DFT results

Mn₃MgLi₂O₈ in R3̄m, no. 166 | GGA-PBEsol | maximum local spin moment: 2.780 Bohr magnetons; vs measured: Mn3MgLi2O8 (cation-ordered cubic spinel, P4332): ordered moment = 3 μB (powder, for Mn, 1.8 K, SQUID magnetisation isotherm up to 7 T)